{"compound": "Al4InPSb4", "space_group": "R3m, No. 160", "method": "HISS", "calculated Eg [eV]": 0.7}
{"compound": "NbSnK2O6", "space_group": "Fm-3m, No. 225", "method": "DFT (r2SCAN)", "remark": "doubtful", "electrical resistivity at 300 K [μΩ·cm]": 34}
{"compound": "AlGa2PTe3", "space_group": "Cm, No. 8", "method": "DFT (r2SCAN)", "remark": "without LO-TO splitting", "ω_max(Γ) [cm⁻¹]": 387}
{"compound": "SnMgS3", "space_group": "R-3, No. 148", "method": "r2SCAN+D3(BJ)", "formation enthalpy [eV/atom]": -1.0}
{"compound": "AlCu3", "space_group": "Pmm2, No. 25", "method": "revTPSS", "remark": "doubtful: it includes the strain energy of another functional's geometry", "formation enthalpy [eV/atom]": -0.1, "experiment": "AlCu3 (phase not stated): formation enthalpy -16.8 kcal/mol (298 K)"}
{"compound": "TaZn2Sb", "space_group": "I-4m2", "method": "OFR2", "density of states within about 0.2 eV of the Fermi energy [states/eV per atom]": 0.171, "average Fermi velocity [10⁵ m/s]": 3.677}
{"compound": "KTaAs2", "space_group": "I-42d", "system": "+1.6% biaxial strain in the (001) plane", "method": "GW (G0W0@HSE06)", "calculated Eg [eV]": 1.2}
{"compound": "ScPdCdZn", "space_group": "F-43m", "method": "DFT-PBEsol", "volume per atom [Å^3/atom]": 17}
{"compound": "Al2In3P2As3", "space_group": "Imm2, No. 44", "method": "MS0", "formation enthalpy [eV/atom]": -0.4}
{"compound": "Ga2Al3P2Sb3", "space_group": "R3m", "system": "at 1.5 GPa", "method": "PET-OMAD-S (machine-learned potential)", "volume per atom [Å^3/atom]": 25}
{"compound": "SnZrHfS6", "space_group": "P312, No. 149", "method": "HSE12s", "calculated Eg [eV]": 1.2}
{"compound": "Au3PS4", "space_group": "I-42m, No. 121", "method": "MS0", "density of states within about 0.2 eV of the Fermi energy [states/eV per atom]": 0.044}
{"compound": "La3Y3Bi3Te2Se", "space_group": "Cm", "method": "DFT (r2SCAN)", "theoretical density [g/cm^3]": 7.112, "nearest-neighbor distance averaged over all atoms [Å]": 3.089, "lattice constant a [Å]": 7.804, "b [Å]": 13.47, "length of lattice vector c [Å]": 7.753, "lattice angle β of the conventional cell [°]": 109.6}
{"compound": "AlCl3", "space_group": "R-3, No. 148", "system": "at 3 GPa", "method": "r2SCAN+D3(BJ)", "volume per atom [Å^3/atom]": 20, "experiment": "AlCl3 (C2/m) at ambient pressure: volume 22.09 Å³/atom (diffraction)"}
{"compound": "WNb", "space_group": "Cmmm, No. 65", "method": "DFT (r2SCAN)", "volume per atom [Å^3/atom]": 17}
{"compound": "YGe2NbO8", "space_group": "I-4", "method": "CAM-B3LYP", "calculated Eg [eV]": 7.7}
{"compound": "SnNiZr", "space_group": "P63mc, No. 186", "system": "on the lattice of ZrPdSn", "method": "LAK", "calculated Eg [eV]": 0.0, "experiment": "unstrained SnNiZr (half-Heusler, F-43m): band gap 0.66 eV (single crystal, ARPES)"}
{"compound": "Ba3PtAu2P3", "space_group": "R32", "method": "DFT-PBEsol", "remark": "without LO-TO splitting", "ω_max(Γ) [cm⁻¹]": 309}
{"compound": "Te2O2I7F", "space_group": "P1, No. 1", "method": "rVV10", "bulk modulus B0 [GPa]": 11}
{"compound": "post-perovskite MgGeO3", "space_group": "Cmcm, No. 63", "system": "-2% biaxial strain in the (010) plane", "method": "DFT-PBEsol", "strain-induced change in total energy [meV/atom]": 10.90, "direction-averaged in-plane stress σip (positive for tension) [GPa]": -9.884}
{"compound": "YIn2Si2", "space_group": "I4/mmm, No. 139", "method": "hybrid DFT (HSE06)", "remark": "doubtful: it includes the strain energy of another functional's geometry", "formation enthalpy [eV/atom]": -0.1}
{"compound": "LN-type SnZnO3", "method": "r2SCAN+D3(BJ)-ATM", "calculated Eg [eV]": 2.0, "experiment": "band gap 3.4 eV"}
{"compound": "AlCo2Si", "space_group": "Fm-3m, No. 225", "system": "-0.8% biaxial strain in the (110) plane", "method": "hybrid DFT (HSE06)", "volume per atom [Å^3/atom]": 11}
{"compound": "ordered Li3Sb0.25As0.75", "space_group": "Pm-3m, No. 221", "method": "M08-SO", "calculated Eg [eV]": 3.8}
{"compound": "Mn3HfP2", "space_group": "I4mm, No. 107", "method": "DFT (r2SCAN)", "remark": "without LO-TO splitting", "ω_max(Γ) [cm⁻¹]": 385}
{"compound": "GaCu2BaS4", "space_group": "I-42m, No. 121", "method": "PET-OMAD-S (machine-learned potential)", "formation enthalpy [eV/atom]": -0.9}
{"compound": "MgYZn2Pb", "space_group": "I-4m2", "method": "AM05", "formation enthalpy [eV/atom]": -0.2}
{"compound": "CuNi2Zr", "space_group": "P4/mmm, No. 123", "system": "on the lattice of TiNi2Cu", "method": "hybrid DFT (HSE06)", "density of states within about 0.2 eV of the Fermi energy [states/eV per atom]": 0.224, "average Fermi velocity [10⁵ m/s]": 6.812}
{"compound": "Na2KCsTe2", "space_group": "P4mm, No. 99", "method": "DFT-PBEsol", "polarization-averaged long-wavelength refractive index": 2.107}
{"compound": "YZrZn2", "space_group": "P4/mmm", "method": "SevenNet-0 (machine-learned potential)", "formation enthalpy [eV/atom]": -0.3}
{"compound": "TaRbF6", "space_group": "Fm-3m, No. 225", "method": "vdW-DF-C09", "c11 [GPa]": 56.77, "c12 [GPa]": 0.70, "c44 [GPa]": -2.33}
{"compound": "Al2NaS3I", "space_group": "Cm, No. 8", "system": "-1.5% biaxial strain in the (001) plane", "method": "DFT (r2SCAN)", "calculated Eg [eV]": 3.0}